monticellite (CaMgSiO4): theory against experiment

Lattice thermal conductivity at 300 K
- experiment: 3.19 W/(m K) (thermal conductivity, monticellite, 298 K)
- experiment: 3.31 W/(m K) (thermal conductivity, polycrystal, 98.3% dense, 308 K, steady state on a machined disk)
- experiment: 3.18 W/(m K) (thermal conductivity, monticellite, 298 K)
- calculated, Boltzmann equation in the hybrid HSE06: 5.96 W/(m K)
- calculated, Boltzmann equation in PBEsol: 6.52 W/(m K)
- calculated, Boltzmann equation in the hybrid HSE06, by the Boltzmann equation in HSE06: 5.97 W/(m K)
- calculated, r²SCAN: 6.8 W/(m K)
- calculated, Boltzmann equation in r²SCAN: 6.83 W/(m K)